{"formula": "RuV3O8", "sg": "Cmmm", "case": "-1% uniaxial strain along [001]", "xc": "PBE", "remark": "doubtful", "volume [Å³/atom]": 10.0}
{"formula": "AsGa8P7", "sg": "R3, #146", "case": "biaxial ε∥ = -2%, (0001) plane", "xc": "PBEsol", "strain normal to the (0001) plane [%]": 1.099}
{"formula": "FeCoPd2", "sg": "Fm-3m", "xc": "PBEsol", "net moment [μB/atom]": 1.39}
{"formula": "tetragonal O3PbTi", "sg": "P4mm, #99", "case": "biaxial ε∥ = -0.8%, (110) plane", "xc": "PBEsol", "remark": "doubtful", "lattice constant c [Å]": 4.224, "experiment": "unstrained O3PbTi (tetragonal perovskite, P4mm): a = 3.902, c = 4.156 Å (single crystal, 298 K, neutron diffraction)"}
{"formula": "PtSi2Ti", "sg": "Pmn2_1, #31", "case": "(001)-plane biaxial strain: +1.5%, cell clamped out of plane", "xc": "PBE", "density of states within about 0.2 eV of the Fermi level [states/eV per atom]": 0.451, "energy relative to the unstrained cell [meV/atom]": 6.755, "mean in-plane stress, positive in tension [GPa]": 4.899}
{"formula": "ClCu3S3Te", "sg": "R3m, #160", "xc": "HSEsol", "calculated smallest direct gap [eV]": 1.933}
{"formula": "NbP", "sg": "P-6m2", "case": "on the lattice of WP", "xc": "PBEsol", "remark": "without LO-TO splitting", "top optical phonon [cm-1]": 422, "experiment": "unstrained NbP (non-centrosymmetric body-centred tetragonal (NbAs type), I41md): highest zone-centre phonon = 389.2 cm⁻¹ (single crystal, 300 K, polarized micro-Raman)"}
{"formula": "Pt2SeTe", "case": "freestanding sheet", "xc": "LDA", "lowest optical phonon at the zone centre (negative if imaginary) [cm⁻¹]": 101.2}
{"formula": "GeS2Se2Si", "case": "freestanding sheet", "xc": "PBE", "mean distance to the nearest neighbour [Å]": 2.394, "height between the outermost atoms [Å]": 3.008, "lattice constant a [Å]": 3.491, "lattice constant b [Å]": 5.985, "mean distance from the Si site to its 6 nearest neighbours [Å]": 2.429}
{"formula": "InSe", "sg": "I4/mcm, #140", "xc": "PBEsol", "volume [Å³/atom]": 26.5}
{"formula": "BrLi", "sg": "P6_3/mmc, #194", "xc": "PBE", "mean electron mass [m_e]": 0.36}
{"formula": "Cr2MoN4W", "sg": "Pmm2, #25", "case": "biaxial ε∥ = +1.5%, (001) plane", "xc": "SevenNet-0 (machine-learned potential)", "volume [Å³/atom]": 9.6}
{"formula": "CdTe2Zn", "sg": "P-4m2, #115", "case": "biaxial ε∥ = -2.4%, (110) plane", "xc": "PBE+D3(BJ)", "mean electron mass [m_e]": 0.08}
{"formula": "bcc Fe", "sg": "Im-3m, #229", "xc": "PBEsol", "net moment [μB/atom]": 2.10, "experiment": "saturation moment per atom = 2.2 μB (bulk)"}
{"formula": "B3LuO6", "sg": "C2, #5", "xc": "PBE", "hole mass (harmonic mean over directions) [m_e]": 2.538, "shear modulus (Hill average) [GPa]": 21.33, "Young's modulus (Hill average) [GPa]": 58.20}
{"formula": "SiGe", "sg": "C2/m", "case": "-1.5% biaxial strain in the (100) plane", "xc": "GFN1-xTB (tight binding)", "volume [Å³/atom]": 22.6}
{"formula": "CuZnO2", "sg": "R3m", "xc": "PBE", "energy of formation [eV/atom]": -0.90}
{"formula": "GeO6Si2", "sg": "C222, #21", "xc": "HSE06", "calculated band gap [eV]": 6.54}
{"formula": "GeLi4Se6Si", "sg": "Cm, #8", "xc": "PBE", "remark": "doubtful", "hole mass (harmonic mean over directions) [m_e]": 0.551}
{"formula": "BaO3Ti", "sg": "P6_3/mmc, #194", "xc": "PBEsol", "volume [Å³/atom]": 14.4, "experiment": "BaO3Ti (R3m): volume = 12.83 Å³/atom (diffraction)"}
{"formula": "CdS3SeZn3", "sg": "Cm, #8", "case": "biaxial ε∥ = +0.8%, (001) plane", "xc": "PET-MAD-S 1.6 (machine-learned potential)", "energy relative to the unstrained cell [meV/atom]": 0.857, "mean in-plane stress, positive in tension [GPa]": 0.768}
{"formula": "InNTiZr", "sg": "P-6m2, #187", "case": "biaxial ε∥ = -1.5%, (0001) plane", "xc": "MACE-MPA-0 (machine-learned potential)", "energy relative to the unstrained cell [meV/atom]": 5.365, "mean in-plane stress, positive in tension [GPa]": -3.693}
{"formula": "Ca2HfZrO6", "sg": "P4/mmm", "xc": "PBEsol", "calculated smallest direct gap [eV]": 3.694}
{"formula": "TaTiW2", "sg": "P4/mmm, #123", "xc": "SevenNet-0 (machine-learned potential)", "bulk modulus [GPa]": 210}